DFT results

Al2In (space group P-3m1, No. 164), (0001) biaxial strain, ε_∥ = -3%, ε_⊥ = 0 / r2SCAN / lowest optical phonon at the zone centre (negative if imaginary) 51.75 cm⁻¹
AlGa5P4Sb2 (space group P3m1, No. 156) / PET-OMAD-S (machine-learned potential) / bulk modulus 65 GPa
Mg3MoN4 (space group C2/m) / r2SCAN / theoretical smallest direct gap 2.435 eV
Re3Se2Te4 (space group P-6m2, No. 187) / PBEsol / density of states within about 0.2 eV of the Fermi level 0.836 states/eV per atom / spin polarisation near the Fermi level 30.56 % / largest spin moment on one atom 0.745 μB
Fe7Ge (space group Fm-3m, No. 225) / SCAN+rVV10 (remark: doubtful: it includes the strain energy of another functional's geometry) / energy of formation -0.03 eV/atom
Ba4BrIN2 (space group R-3m, No. 166) / r2SCAN / hole mass (harmonic mean over directions) 1.608 m_e
C2F6Te (space group P2_1/m, No. 11) / GW (G0W0@HSE06) / theoretical smallest direct gap 5.652 eV
BaTiTe3 (space group P3m1) / SevenNet-l3i5 (machine-learned potential) (remark: without LO-TO splitting) / top optical phonon 169 cm-1
Ti6W5Rh (space group Immm) / PBEsol / theoretical band gap 0.00 eV
ZnGeF6 (space group P-31c) / HSEsol / theoretical smallest direct gap 6.996 eV / median energy of the optical transitions 16.55 eV
Ge3PbSSe3 (space group Cm, No. 8) / PBEsol / volume 22.9 Å³/atom
2H-WS2 (space group P63/mmc), +1.2% shear strain between [11-20] and [1-100] / rVV10 / hole mass (harmonic mean over directions) 0.677 m_e / energy relative to the unstrained cell 0.725 meV/atom / shear stress 1.040 GPa; vs experiment: WS2 (single layer, P63/mmc): hole mass 0.4 m_e (monolayer, film, 110 K, ARPES)
AgGa3AsPSe2 (space group P2), P2 order / r2SCAN / energy of formation -0.50 eV/atom
S4SeTi (space group P2/m, No. 10) / HSE06+D3 / theoretical band gap 1.01 eV
La4CuAg2In (space group R-3m) / vdW-DF-C09 (remark: doubtful: it includes the strain energy of another functional's geometry) / energy of formation -0.23 eV/atom
B19 IrW (space group Pmma, No. 51), uniaxial strain ε = +2.4% along [001] / PET-OMAD-S (machine-learned potential) / volume 14.9 Å³/atom; vs experiment: unstrained IrW (Pmma): volume 14.78 Å³/atom (diffraction)
Ti4AlN3 (space group P63/mmc), +3% biaxial strain in the (10-10) plane, other dimensions held / PBEsol / energy relative to the unstrained cell 28.66 meV/atom / mean in-plane stress, positive in tension 13.10 GPa
Hg2Zn5S7 (space group I-4m2), -2% biaxial strain in the (001) plane / DD-PBE0 / theoretical band gap 1.73 eV
Ca3GeO (space group Imma, No. 74), uniaxial strain ε = +1.5% along [010] / HSE06 / lattice constant a 6.651 Å / lattice constant b 9.571 Å / lattice constant c 6.667 Å / density 3.269 g/cm³ / mean distance to the nearest neighbour 2.520 Å / shortest distance from Ca to its first shell of neighbours 2.361 Å; vs experiment: Ca3GeO (Imma): a = 6.676, b = 9.441, c = 6.676 Å (single crystal, 100 K, single-crystal XRD, on the paper's own axes)
As2In3KSe2 (space group P-4m2, No. 115) / LDA (remark: doubtful: the gap is so narrow that the bands may be inverted) / mean electron mass 0.05 m_e
F8O2PbTa2 (space group P-1, No. 2) / PBEsol / theoretical band gap 4.49 eV
F6HPd (space group C2/m, No. 12) / r²SCAN+D3(BJ) / energy of formation -1.23 eV/atom
Pb3SnHg2Te6 (space group P3m1) / r2SCAN (remark: doubtful: it includes the strain energy of another functional's geometry) / energy of formation -0.29 eV/atom
Fe3InCd2 (space group P4/mmm) / PBEsol / energy of formation 0.34 eV/atom
La2NiO6Zn (space group C2/m, No. 12) / PBEsol+SOC (remark: doubtful) / hole mass (harmonic mean over directions) 3.309 m_e
As5Hf2PY4 (space group Cm, No. 8), uniaxial strain ε = -2.4% along [010] / MACE-MPA-0 (machine-learned potential) / volume 22.2 Å³/atom
Gd2GeNi8Si (space group Immm, No. 71) / PET-OMat-S (machine-learned potential) / energy of formation -0.52 eV/atom
MgNa2S4Sn (space group I-42m, No. 121) / PBEsol / elastic constant C33 111.9 GPa / elastic constant C44 6.30 GPa / Poisson's ratio (Hill average) 0.333 / longitudinal speed of sound in a polycrystal 3.939 km/s / transverse speed of sound in a polycrystal 1.971 km/s / elastic Debye temperature 237.9 K
OSc2Zn (space group R-3m, No. 166) / HSE06 / theoretical band gap 0.00 eV
Nb3WCo2Ge3 (space group Amm2) / AM05 / density of states within about 0.2 eV of the Fermi level 0.784 states/eV per atom / largest spin moment on one atom 0.000 μB
NbO7Y3 (space group Cmcm, No. 63) / PBEsol / hole mass (harmonic mean over directions) 2.020 m_e
AsKSn (space group P6_3mc, No. 186), (10-10)-plane biaxial strain: -2% / PET-MAD-S 1.6 (machine-learned potential) / energy relative to the unstrained cell 4.280 meV/atom / mean in-plane stress, positive in tension -1.078 GPa